First-principles data

InNi₂Y₂(010) surface (space group Cmmm), slab: large by the study of adsorption in HSE06 (starting from r2SCAN's structures) => DFT-HSE06 adsorption energy of atomic chlorine -2.62 eV, ΔE_ads(OH) at the HSE06 level -1.81 eV, HSE06-calculated ΔE_Cl* − ΔE_OH* -0.801 eV
ordered NiSn₀.₂₅Ge₀.₇₅ (space group P2₁/m) by r2SCAN => mass per unit volume 8.38 g cm⁻³, energy relative to competing phases 38 meV/atom, atomization energy per atom 4.40 eV per atom, density of states at the Fermi level 0.29 per eV per atom
BNi₃₂ (space group Pm3̄m), without spin polarization by r2SCAN => E_f 0.1 eV per atom
ErNiSn (space group Pnma) by r2SCAN => E_f -0.7 eV per atom
Na2CuP (space group Cmcm), (100) surface by r2SCAN => γ_surf 0.5 J m-2
AgGa₂PSe₂ (space group I4̄m2) by an optimally tuned hybrid (PBE-based) => tuned short-range exact-exchange admixture 31.2 %, quadratic spread of the Wannier function used to tune the functional 2.28 Å²
Pt₇S₈Sn₈Tc (space group P1) by r2SCANh => computed electronic band gap 1.0 eV
LaO₆ScTe (space group P3̄1c) by HSE06 => minimum vertical separation between the two lowest conduction bands near the CBM (HSE06, up to 5 eV) 0.15 eV
Lu3Tl (space group P63/mmc), (10-10) surface by RPBE => E_ads(H) from RPBE -0.79 eV
B₂MgO₆Sn (space group R3̄) by DD-RSH-CAM with spin-orbit coupling => computed electronic band gap 7.9 eV
As₄Ba₃Si₂ (space group C2/c) by a search for surface states (r2SCAN) => computed in-gap extent of unoccupied surface states below the bulk CBM 0.00 eV, computed extent of occupied surface states into the band gap 0.00 eV, computed part of the energy gap E_g taken up by surface states 0.00 eV
O₁₀Sn₄Ti (space group P1̄) by HSE06 => net spin moment 0.0 μ_B/atom
α-Zr (space group P63/mmc), no spin by r2SCAN+rVV10 => computed electronic band gap 0.0 eV; vs experiment: Zr (P63/mmc): band gap 0 eV (a metal, no gap)
In₃₁NbSb₃₂ (space group P4̄3m) by r2SCAN+rVV10 => modulus of rigidity (G) 22 GPa, elastic modulus (E) 57 GPa
ordered ZnSnAs₀.₅P₁.₅(100) surface (space group C2) by r2SCAN (remark: may be polar) => γ_surf 1.0 J m-2
O₉Ti₈ (space group C2/m) by r2SCAN => modulus of rigidity (G) 100 GPa, elastic modulus (E) 257 GPa
cubic perovskite GeO₃Sr by r2SCAN => mass per unit volume 6.29 g cm⁻³, energy relative to competing phases 84 meV/atom, atomization energy per atom 5.28 eV per atom; vs experiment: GeO3Sr (triclinic, P-1): density 4.47 g/cm³ (direct density measurement)
BaO₆Te₂ (space group Cmcm), Sn atom occupying a Te lattice site by r2SCAN, against HSE06's band edges => trap depth of the deepest defect level, relative to the nearest band edge 1.24 eV
K₂B₄O₅(OH)₄·H₂O(011) surface (space group P1̄) by r2SCAN => valence band maximum below the vacuum level 6.0 eV
α-La(101̄0) surface by r2SCAN => E_vac − E_F 3.1 eV; vs experiment: La (A3 (hexagonal), P63/mmc): work function 3.3 eV (thermionic emission)
kalicinite (KHCO₃) by r2SCAN+rVV10 => E_f -1.7 eV per atom; vs experiment: formation enthalpy -1.657 eV/atom (298 K)
alpha-Ca(110) surface by r2SCAN+rVV10 => γ_surf 0.7 J m-2
CsKGeS3 (space group C2/m) by r2SCAN+rVV10 => modulus of rigidity (G) 9 GPa, elastic modulus (E) 23 GPa
CuMg₃Sc₄ (space group P4/mmm) by r2SCAN => E_f -0.1 eV per atom
ordered Mg₀.₅Cd₀.₅SnSb₂ (space group I4̄) by r2SCAN+rVV10 => modulus of rigidity (G) 19 GPa, elastic modulus (E) 50 GPa
CaNi₄O₈ (space group R3̄m), neutral O vacancy by r2SCAN => total magnetic moment difference (cell with one vacancy minus perfect cell) 2 μB
Mo32TeS63 (space group P3m1) by r2SCAN+rVV10 => atomic volume 18 Å³ per atom
In₃La₂Sn₃(111) surface (space group Pmmm) by r2SCAN => E_vac − E_F 3.6 eV
MgPd₆Si₄ (space group P6̄m2) by r2SCAN => E_f -0.6 eV per atom
GeNb₂O₆ (space group C2/c) by HSE06 => E_f -2.4 eV per atom
Sr7Cu8PdO16 (space group C2/m) by HSE06 (remark: the magnetic order is undecided) => net spin moment 0.1 μ_B/atom
Cu₂MgSe₃SiTe (space group Pmn2₁) by HSE06 => net spin moment 0.0 μ_B/atom